Computed values

formula	space group	case	functional	remark	result	experiment
TiCoGe	F-43m	elements: metals	r²SCAN	-	formation energy E_f of the most favorable swap defect between two different elements 0.76 eV	-
SrCaTeSe	R3m, no. 160	-	r2SCAN+rVV10	-	E_form -2.15 eV atom⁻¹	-
Sc2N	R-3m, no. 166	helium interstitial defect (He_i)	r²SCAN	-	binding energy of a single interstitial He atom -1.86 eV; V(host + one He atom) − V(host) 4.7 Å3; change in the cell's net magnetic moment due to a single helium interstitial 0.00 Bohr magnetons	-
Ti3C2N(010) slab	Immm, no. 71	-	the study of adsorption in HSE06+D4 (starting from r2SCAN's structures)	-	HSE06+D4 adsorption energy of hydrogen -0.40 eV; HSE06+D4 adsorption energy of chlorine -1.90 eV; HSE06-D4 adsorption energy of H relative to that of Cl 1.50 eV	-
V2WAu2C2	P63/mmc	-	r²SCAN	-	incompressibility 208 GPa	-
CsTa8Te12	P-1, no. 2	-	r2SCAN+rVV10	-	γ (most stable face and termination) 0.17 J/m^2	-
Mo3OS3(10-11) slab	R-3, no. 148	-	r²SCAN	-	adsorption energy of intact H2O (r²SCAN) -1.01 eV	-
Ni4SnGe	P21/m, no. 11	-	r²SCAN	-	cell volume per atom 12.7 Å³/atom	-
TaIr8	I4/mmm, no. 139	-	r²SCAN	-	density ρ 21.84 g/cc; formation energy with respect to competing phases 57 meV atom⁻¹; cohesive energy 7.49 eV atom⁻¹; DOS at E_F 0.75 per eV per atom	-
TiTaReAg(001) slab	P4/nmm, no. 129	sites: 2	RPA, on RPBE's structures	-	E_ads^RPA(CO) -0.42 eV	-
SrSc2O4 (strontium scandate)	Fd-3m, no. 227	(100)-oriented surface	GGA-PBEsol	may be polar	surface formation energy 1.45 J/m^2	-
BiRhO3	I4/m, no. 87	-	HSE	-	calculated bandgap 1.21 eV	BiRhO3 (Pnma): band gap 1.3 eV (powder, diffuse reflectance)
Pd2USe4	I41/a, no. 88	neutral vacant selenium site (VSe), Se-rich	r²SCAN	-	defect formation enthalpy ΔH_f 2.47 eV	-
RbNi4Pb4Bi8(100) slab	P21, no. 4	NM calculation	r²SCAN	-	E_vac − E_F 3.65 eV	-
PaP2 (protactinium diphosphide)	P4/nmm, no. 129	-	r²SCAN	-	net magnetic moment μ 0.00 μB per atom	-
SrCu2O2(100) slab	I41/amd, no. 141	-	r²SCAN	may be polar	surface formation energy 0.96 J/m^2	-
SnWO4 (tin tungstate)	P21/c, no. 14	(001)-oriented surface	r²SCAN	-	surface formation energy 0.16 J/m^2	-
Hg32Be6GeTcSe40	P-4, no. 81	-	r2SCAN+rVV10	-	E_form -0.29 eV atom⁻¹	-
TaMo5HTe6Se2	P31, no. 144	-	r²SCAN	-	incompressibility 33 GPa	-
Mg3Nb4O12F2(710) slab	C2/c, no. 15	-	r²SCAN	-	surface formation energy 1.14 J/m^2	-
Hf4ZrN5	I4/m, no. 87	-	r²SCAN	-	cell volume per atom 11.7 Å³/atom	-
OsSiS	P21/c, no. 14	-	r2SCAN+rVV10	-	cell volume per atom 15.2 Å³/atom	-
WO2	I4/m	-	r²SCAN	-	incompressibility 166 GPa	-
RhBi3	Pnma	-	r2SCAN+rVV10	-	net magnetic moment μ 0.00 μB per atom	-